compound; space group; case; experiment; method; calculated bandgap energy [eV]
SSe5Sn3; R3, rhombohedral; -1.5% biaxial strain in the (0001) plane; unstrained SSe5Sn3 (alloy, P-3m1): optical gap = 1.41 eV (300 K, piezoreflectance); HSE06@PBE; 1.2
GeHfO8SiZr; I-4, tetragonal; -; -; RPBE; 4.0
AgInS2; Pmn21, orthorhombic; -; AgInS2 (phase not stated): band gap = 1.87 eV (approximate); DFT (r2SCAN); 0.0
Ge3Si; R3m, rhombohedral; -0.75% biaxial strain in the (0001) plane; -; DFT-PBEsol; 0.2
Pb3S2Se; P-3m1; -; -; DFT-PBE; 0.4
Ga3InO6; Cm, monoclinic; -; In0.5Ga1.5O3 (alloy, monoclinic beta-Ga2O3 type (dominant), C2/m): band gap = 4.55 eV (film); PBE0@PBE; 3.6
CdS2Zn; Cm, monoclinic; -; -; DFT (LDA); 1.6
MoNb3S2Se6; P3m1, trigonal; -; -; DFT-PBEsol; 0.0
La2O7Ti2; Fd-3m, cubic; on the lattice of La2Hf2O7; unstrained La2O7Ti2 (P21): optical gap = 4.0 eV; SCAN; 3.0
GaInN2; P3m1, trigonal; -; In0.5Ga0.5N (alloy, wurtzite, P63mc): band gap = 1.75 eV (film, 295 K, optical absorption); DFT (LDA); 0.4
Br4P4V5; Cm, monoclinic; +2% biaxial strain in the (001) plane; -; DFT (LDA); 0.0
SSeTi; P-3m1, trigonal; at 2 GPa; -; optB88-vdW; 0.0
GeO8SiSn2; I-4, tetragonal; -0.75% biaxial strain in the (100) plane; -; PBEsol+D3; 1.5
Au3AgSn4; R3; +1% biaxial strain in the (0001) plane, other dimensions held; -; DFT-PBE; 0.0
MoTe2; -; sheet; -; revPBE+SOC; 0.9
MgN2Sn; P3m1, trigonal; on the lattice of MgGeN2; unstrained MgN2Sn (alloy, Fm-3m): band gap = 2.3 eV; hybrid DFT (HSE06); 1.4
CaCl4Mg; C2/m, monoclinic; -1% uniaxial strain along [010]; -; PBE+D3(BJ); 5.1
Cl2Sb2VZr; -; 2D slab; -; WC; 0.0
BiGeSbTe4; R3m, rhombohedral; -0.5% biaxial strain in the (0001) plane; unstrained BiGeSbTe4 (trigonal, R-3m): band gap = 0.2 eV; DFT (LDA); 0.2
CaCd2As2; P-3m1; -; -; HSE06@PBE; 0.8
HfO8Ti2Zr; Cmm2, orthorhombic; +1% uniaxial strain along [100], other dimensions held; -; hybrid DFT (HSE06); 3.9
Si4Ti3V; Pmmm, orthorhombic; +1.5% biaxial strain in the (010) plane; -; WC; 0.0
GeSi4; R-3m, rhombohedral; +1.5% uniaxial strain along [1-100]; Si0.8Ge0.2 (alloy, amorphous): optical gap = 1.62 eV (film, hydrogenated (a-Si1-xGex:H), glow discharge); PBE0; 1.7
double perovskite Ba2MgO6W; -; -3% uniaxial strain along [001]; -; DFT-PBE; 2.8
huanzalaite (MgO4W); -; -; band gap = 4.06 eV (wolframite, monoclinic); HSE06@PBE; 5.2
CN4Nb4Ta; Amm2, orthorhombic; +2.25% shear strain between [010] and [100]; -; DFT-PBE; 0.0
HgCd3S2Te2; P3m1; on the lattice of HgZn3S2Te2; -; DFT-PBEsol; 0.0
Al4P3Sb; Cm; +2.4% shear strain between [010] and [001]; -; DFT (r2SCAN); 0.9
CGeSi2; I-42d, tetragonal; +2% biaxial strain in the (001) plane; -; GLLB-SC; 0.6
Bi4BrO4P; C2/m, monoclinic; -; -; DFT-PBEsol; 0.2
O4SiSn; P2, monoclinic; -4.5% uniaxial strain along [010]; -; DFT-PBEsol; 2.1
HgS; P63mc, hexagonal; -; HgS (P3121): band gap = 2.0 eV (red form); hybrid DFT (HSE06); 0.5